dolomite C2CaMgO6 (space group R-3, #148), +1.5% uniaxial strain along [0001] by PBEsol -> softest optical mode frequency at q = 0 (negative if unstable) 147.2 cm^-1, isotropic average of the lattice thermal conductivity tensor at 300 K 6.694 W m⁻¹ K⁻¹, lattice thermal conductivity perpendicular to the c axis at 300 K 7.106 W m⁻¹ K⁻¹, c-axis lattice thermal conductivity at 300 K 5.870 W m⁻¹ K⁻¹, direction-averaged lattice contribution to the thermal conductivity at 300 K with every element isotopically pure 6.735 W m⁻¹ K⁻¹ [observed: unstrained C2CaMgO6 (dolomite, R-3): thermal conductivity 5.3 W/(m K) (293 K), thermal conductivity 4.7 W/(m K) (single crystal, in the basal plane, 298 K), thermal conductivity 4.3 W/(m K) (single crystal, along c, 298 K)]
Al2InN4Sc (space group R3m, #160), +1.5% biaxial strain in the (0001) plane by B3LYP -> theoretical smallest valence-to-conduction band gap at the same k-point 4.096 eV
As3Ga6P2Sb (space group P-4m2, #115) by B3PW91 -> theoretical electronic band gap 1.55 eV
AsSiTe2Zr2 (space group P-4m2, #115), +1.5% biaxial strain in the (001) plane by rVV10 -> atomic volume 24.4 Å^3/atom
AgCd (space group R-3m, #166) by LDA -> (ρλ)_c 9.322 10⁻¹⁶ Ω m²
GeIrV (space group F-43m, #216), on the lattice of VCoGe by PBE0-1/3 -> theoretical smallest valence-to-conduction band gap at the same k-point 3.417 eV
CGeSi4 (space group Imm2, #44) by vdW-DF3-opt1 -> atomic volume 17.2 Å^3/atom
rhombohedral KNbO3 (space group R3m, #160), -0.5% biaxial strain in the (10-10) plane by vdW-DF -> atomic volume 13.9 Å^3/atom [observed: unstrained KNbO3 (P4mm): volume 12.98 Å³/atom (diffraction)]
IrNbTaTi (space group F-43m, #216), -1.5% biaxial strain in the (001) plane by PBEsol -> atomic volume 15.6 Å^3/atom
BaCa3Pd (space group I4mm, #107) by r2SCAN+D3(BJ)-ATM -> ΔHf -0.29 eV atom⁻¹
Pd2Si (space group P4/nmm, #129) by PBEsol -> ΔHf -0.69 eV atom⁻¹ [observed: Pd2Si (P-62m): formation enthalpy -240.2 kJ/mol]
As4CdIn2Sn (space group I-42m, #121) by PBEsol -> atomic volume 28.1 Å^3/atom
Br5GaK4 (space group I4, #79), +1% biaxial strain in the (001) plane by r2SCAN -> perpendicular strain ε⊥ along the (001) normal -0.249 %
CdHg2STe3Zn (space group Amm2, #38) by OFR2 -> atomic volume 30.4 Å^3/atom
Ru3Ta5 (space group P4/mmm, #123) by r2SCAN -> atomic volume 16.3 Å^3/atom
Ag2GaSr (space group R-3m, #166) by HSE06 (remark: without LO-TO splitting) -> highest optical phonon frequency at Γ 165 cm^-1
Cd2GaZr (space group I4/mmm, #139) by PBEsol -> atomic volume 19.6 Å^3/atom
ordered AlP0.25As0.75 (space group Amm2, #38) by PBEsol (remark: doubtful) -> static k value 11.3
C4SiTa2W (space group P3m1, #156), -0.8% biaxial strain in the (0001) plane by LDA -> atomic volume 12.4 Å^3/atom
AlNb2 (space group P63/mmc, #194) by MS0 -> atomic volume 17.0 Å^3/atom
HgMg2Se4Zn (space group P-4m2, #115) by HSE06 -> electron effective mass 0.15 m_e
TiNbWN3 (space group P-6) by HSE06 -> DOS within ~0.2 eV of EF 0.038 states/eV per atom
Hf2Ir3Mg (space group P4/mmm, #123), on the lattice of MgNb2Ir3 by PBEsol -> (ρλ)_c 8.686 10⁻¹⁶ Ω m²
F6SiSr (space group R-3, #148) by HSE06 (remark: doubtful: it includes the strain energy of another functional's geometry) -> ΔHf -3.66 eV atom⁻¹
CoIr2Ta (space group I-4m2, #119) by PBEsol (remark: without LO-TO splitting) -> highest optical phonon frequency at Γ 198 cm^-1
CdHgMn2S3Se (space group Pm, #6) by PBEsol (remark: not the ground state) -> atomic volume 23.6 Å^3/atom
HfNb2V3N6 (space group P312) by WC (remark: doubtful) -> magnetic moment 0.05 μ_B/atom
Al6IrRuTi (space group P4mm, #99) by PET-OMat-S (machine-learned potential) -> ΔHf -0.43 eV atom⁻¹
Al2Ni (space group Fm-3m, #225) by rSCAN -> DOS within ~0.2 eV of EF 0.412 states/eV per atom, avg. Fermi velocity vF 9.340 10⁵ m/s
ilmenite-type CdO3Sn, +1.2% biaxial strain in the (10-10) plane by PBEsol (remark: without LO-TO splitting) -> highest optical phonon frequency at Γ 588 cm^-1
GeMg2P4Sn (space group I-4, #82) by HSE06 -> theoretical electronic band gap 2.29 eV
Mg3Hf2TiIr3Ga3 (space group Imm2), +3.6% biaxial strain in the (001) plane, other dimensions held by HISS -> theoretical smallest valence-to-conduction band gap at the same k-point 1.523 eV